Compound, Symmetry, Case, Functional, Remark, Result, experimental value
monoclinic Mg5CdO6, "C2/m, No. 12", "(100) surface plane, 4.6 Å thick layer", LDA, -, vacuum work function 4.26 eV, -
monoclinic Co2SbAsS2, "P21, No. 4", -, PBE, -, min. internuclear distance 2.263 Å, -
Ge3N4, I-43d, "O substituting for N, 1 in 16", PBEsol, doubtful, ΔE_sub -0.49 eV, -
YVO4, I41/amd, "(110) surface, 7.5 Å film", HSE06, -, calculated lowest direct bandgap 4.245 eV, bulk YVO4 (I41/amd): band gap = 3.5 eV
monoclinic AgIn, "C2/m, No. 12", "(100) surface plane, 12.0 Å thick layer", WC, doubtful, DOS within ~0.2 eV of E_F 0.346 states/eV per atom, -
Ga2AlAsSb2, Imm2, "(100) surface, 6.4 Å film", PET-MAD-S 1.6+D3(BJ) (machine-learned potential), -, specific surface energy 0.79 J/m², -
tetragonal CoCl2 (cobalt chloride), "I-42d, No. 122", "substitutional Ga impurity at the Co site, sublattice concentration 1/10", PBE, -, net magnetic moment of the simulation cell (spin only) 2.003 μ_B; highest spin magnetic moment among all atomic sites 2.323 μ_B, -
V2CO2, -, "substitutional Fe impurity at the vanadium site in a sheet, sublattice concentration 1/8", PBEsol, -, unit cell dimension a 3.060 Å; thickness t measured between outermost atomic centres 4.200 Å; avg. dopant–NN distance (4 neighbors) 1.894 Å; relative change in area per atom -0.228 %, -
orthorhombic MgZn2SeTe2, "Imm2, No. 44", "(100) surface plane, 8.5 Å thick layer", PET-OMAD-S (machine-learned potential), -, specific surface energy 0.30 J/m², -
rhombohedral Na2TaNbS6, "R3, No. 146", -, PBE, doubtful: the cell is unstable against strain in DFT, elastic modulus C11 85.27 GPa; elastic modulus C12 46.34 GPa; elastic modulus C13 31.00 GPa; elastic modulus C33 59.47 GPa; elastic modulus C44 -0.85 GPa, -
TiGeO4, I41/a, "(001) surface, 10.2 Å film", PBEsol, -, calculated lowest direct bandgap 2.760 eV, -
orthorhombic HfTi3O8, "Amm2, No. 38", -, PBEsol, -, unit cell dimension a 3.731 Å; cell parameter along the b axis 6.226 Å; c-axis lattice parameter 11.44 Å, -
trigonal Ga2TeSe, "P3m1, No. 156", "substitutional Sb impurity at the Se site (site 3 of 4), sublattice concentration 1/12", PBE+D3(BJ), -, calculated width of the largest electronic gap close to E_F 0.203 eV; calculated gap between the highest occupied and lowest unoccupied levels 0.000 eV, "GaTe0.5Se0.5 (alloy, monoclinic, C2/m): band gap = 1.8 eV (nanostructure, photoluminescence)"
monoclinic MoFeAl6, "C2/m, No. 12", -, PBEsol, -, DOS within ~0.2 eV of E_F 0.551 states/eV per atom, -
TaNbN2, P-6m2, "V substituting for Ta, 1 in 9", PBEsol, -, ΔE_sub 0.12 eV, -
Co2Ni2Cu, Immm, "(001) surface, 6.2 Å film", PBEsol, -, specific surface energy 2.93 J/m², -
NiCu2, Fm-3m, "(110) surface, 7.5 Å film", r2SCAN, -, specific surface energy 1.47 J/m², -
monoclinic HfMoAs4, "Cm, No. 8", "(010) surface plane, 8.4 Å thick layer", PBEsol, -, vacuum work function 4.50 eV, -
orthorhombic HInO2, "Pmn21, No. 31", "neutral H-site vacancy, 32-atom simulation cell", PBEsol, -, net magnetic moment of the simulation cell (spin only) 1 μ_B; highest spin magnetic moment among all atomic sites 0.435 μ_B, -
orthorhombic IrPdSi2, "Pmn21, No. 31", "substitutional Zn impurity at the Pd site, 12.5% Zn doping", PBEsol, -, unit cell dimension a 3.518 Å; cell parameter along the b axis 5.432 Å; c-axis lattice parameter 5.999 Å; avg. dopant–NN distance (10 neighbors) 2.636 Å; ΔV/V (per-atom volumes) 0.127 %, -
Al2B4P3N3, C2, -, RPBE, -, calculated E_g 0.00 eV, -
SnGe3O4, -, sheet, LDA, doubtful: it relaxed to a cell whose proportions differ from the given one's by over 8%, CBM depth below vacuum 3.29 eV, -
monoclinic SnGe3SSe3, "Pm, No. 6", "neutral Sn-site vacancy, 32-atom simulation cell", r2SCAN+rVV10, -, average nearest-neighbor outward relaxation at the defect site -0.081 Å; maximum displacement of a host atom from its unrelaxed position 0.193 Å, -
orthorhombic ZrTiSi4, "F222, No. 22", -, PBE, -, atomic volume 15.5 Å³/atom, -
monoclinic HfZrO4 (HZO), "P21, No. 4", -, PBE, -, min. internuclear distance 2.044 Å, -
monoclinic Ga2AlP3, "Cm, No. 8", -, r2SCAN+rVV10, -, calculated width of the largest electronic gap close to E_F 1.858 eV; calculated gap between the highest occupied and lowest unoccupied levels 1.858 eV, -
hexagonal MoN (molybdenum mononitride), "P63/mmc, No. 194", -, r2SCAN, -, DOS within ~0.4 eV of E_F 0.374 states/eV per atom, -
rhombohedral PtNiTe2, "R3m, No. 160", -, MACE-MPA-0 (machine-learned potential), without LO-TO splitting, highest phonon wavenumber at q = 0 (without LO–TO splitting) 199 cm⁻¹, -
orthorhombic ZrAs2 (zirconium diarsenide), "Pnma, No. 62", -, r2SCAN, -, DOS within ~0.4 eV of E_F 0.156 states/eV per atom, -
alpha′-Ag3In, "Pm-3m, No. 221", -, PET-OMAD-S (machine-learned potential), -, atomic volume 17.8 Å³/atom, volume = 17.79 Å³/atom (diffraction)
orthorhombic TiNiSi2, "Pmn21, No. 31", -, PBEsol, -, DOS within ~0.2 eV of E_F 0.372 states/eV per atom, -
MoSi2-type Au2Al, -, "(001) surface plane, 13.1 Å thick layer", MACE-MPA-0 (machine-learned potential), -, specific surface energy 1.03 J/m², -